Co5ZnO8 in F-43m by PBE+U -> net spin moment 1.24 μB per atom
MoWSe3Te, sheet by PBE (remark: doubtful) -> conduction band minimum below the vacuum level 3.53 eV
Al2TeS, ultrathin sheet by GLLB-SC -> CBM effective mass 0.54 m_e
SnGeBi4Te8 in C2/m, sheet, 1 layer by rev-vdW-DF2 -> computed lowest direct bandgap 0.998 eV
Sn9Si7 in Cm, Ga substituting for Sn (site 4 of 7), 11.1% Ga by r²SCAN -> unit-cell edge length a 8.502 angstrom, length of lattice vector b 8.513 angstrom, c-axis length 12.05 angstrom, average distance from the dopant site to its 4 nearest neighbors 2.480 angstrom, relative variation of the volume per atom -2.808 %
TiCuAl4 in I4/mmm, No. 139, zinc-for-copper substitution (ZnCu), 1 in 4 by PBEsol -> unit-cell edge length a 6.343 angstrom, c-axis length 5.496 angstrom, average distance from the dopant site to its 10 nearest neighbors 2.683 angstrom, relative variation of the volume per atom 0.833 %
InTe (indium(II) telluride), neutral indium vacancy (VIn) in a sheet, 36-atom cell by HSE06+D3(BJ) -> conduction band minimum below the vacuum level 5.62 eV
In4GaSb5 in Imm2, No. 44 by PET-MAD-S 1.6 (machine-learned potential) -> Hill shear modulus 22.45 GPa, E_Hill 57.50 GPa, isotropic Poisson ratio (VRH) 0.280, empirically predicted hardness HV 3.391 GPa, vL (polycrystal) 3.623 km s⁻¹, transverse sound velocity vt of the polycrystalline aggregate 2.002 km s⁻¹
LiSrN in P42/mmc, No. 131, neutral strontium interstitial (Sr(i)), 24-atom cell by r2SCANh (remark: doubtful) -> total magnetic moment per cell 0.250 μB, maximum local spin moment 0.067 μB
CrSBr (chromium thiobromide) in Pmmn, No. 59, ultrathin sheet, 1 layer by LDA -> conduction band minimum below the vacuum level 5.60 eV
ZnCuRh4O8 in F-43m by PBE -> near-Fermi-level density of states (DOS, window half-width ≈ 0.4 eV) 0.384 states/eV per atom
Fe3Co5 in Amm2, No. 38 by LAK -> net spin moment 2.14 μB per atom
coloradoite (mercury(II) telluride), (110) surface, 14.0 Å film by PBEsol -> conduction band minimum below the vacuum level 4.54 eV; vs measured: HgTe (F-43m): electron affinity 5.5 eV
cubic antiperovskite Ca3NP by PBEsol -> cell volume per atom 20.4 Å³ per atom; vs measured: volume 21.16 Å³/atom (diffraction)
InGa2P3 in I-4m2, No. 119 by LAK -> computed largest gap near EF 2.151 eV, computed energy of the lowest unoccupied state relative to the highest occupied state 2.151 eV
RuNiCu3 in I4mm, (110) surface, 3.6 Å film by LDA (remark: doubtful: it includes the strain energy of another functional's geometry) -> γ_surf 2.68 J m-2
NiSi (nickel monosilicide) in Pmmn, No. 59, (110) surface, 6.6 Å film by PBEsol -> workfunction 4.88 eV; vs measured: NiSi (Pnma): work function 4.84 eV (approximate value)
Al8Se7S in P3m1, No. 156 by PBE+D3(BJ) -> computed largest gap near EF 1.177 eV, computed energy of the lowest unoccupied state relative to the highest occupied state 1.177 eV
Sc4S3Se3, lead-for-scandium substitution (PbSc) (next to 4 S and 2 Se) in a sheet, 1 in 8 by RPBE (remark: doubtful: it includes the strain energy of another functional's geometry) -> substitution energy E_sub 4.12 eV
MoSi3C4(11-20) surface in P3m1, No. 156, 7.8 Å film by PBE -> γ_surf 2.25 J m-2
MnTe (manganese monotelluride) in Cmcm, No. 63, iodine-for-tellurium substitution (ITe), 1 in 16 by r²SCAN -> near-Fermi-level density of states (DOS, window half-width ≈ 0.4 eV) 0.263 states/eV per atom, total magnetic moment per cell 0.000 μB, maximum local spin moment 4.162 μB
Co3Zn2 in P3m1, No. 156 by PBEsol -> near-Fermi-level density of states (DOS, window half-width ≈ 0.4 eV) 0.857 states/eV per atom, spin polarisation of the electronic states near the Fermi level -43.98 %, maximum local spin moment 1.540 μB
AlBN2, Ge substituting for B in a sheet, 1 in 8 by HSE06 -> VBM depth below vacuum 3.96 eV
ZrF2 (zirconium(II) fluoride), ultrathin sheet by PBEsol -> unit-cell edge length a 3.051 angstrom, mean nearest-neighbor separation 2.236 angstrom, thickness excluding van der Waals radii 2.753 angstrom, mean interatomic distance between fluorine and its 3 nearest neighbouring atoms 2.236 angstrom
HfTiO4 in I-4m2, V substituting for Ti, 1 in 5 by r2SCAN+D3(BJ) -> substitution energy E_sub 2.82 eV
GaAlO3 in R-3, No. 148 by HSEsol -> computed largest gap near EF 5.883 eV, computed energy of the lowest unoccupied state relative to the highest occupied state 5.883 eV; vs measured: GaAlO3 (alloy, R-3c): band gap 6.45 eV (film, XPS energy-loss onset)
MgCdS2 in P3m1, (11-20) surface, 10.2 Å film by r2SCAN+rVV10 -> γ_surf 0.64 J m-2
Ca2In2SbAs in Pm, No. 6 by PBEsol -> cell volume per atom 28.6 Å³ per atom
TaAl3 (tantalum trialuminide) in Cmmm, No. 65, hafnium-for-tantalum substitution (HfTa), 1 in 9 by PBEsol -> near-Fermi-level density of states (DOS, window half-width ≈ 0.4 eV) 0.484 states/eV per atom
LiPd4AgAl2 in R-3m, Cu substituting for Ag, 1 in 4 by PBE (remark: doubtful) -> near-Fermi-level density of states (DOS, window half-width ≈ 0.4 eV) 0.382 states/eV per atom
ScF3 in R-3c by PBE (remark: doubtful) -> Γ-point frequency of the computational cell's topmost phonon branch 622.7 cm-1
HfZr5N4 in Pm, No. 6 by PBE -> E_f -1.45 eV per atom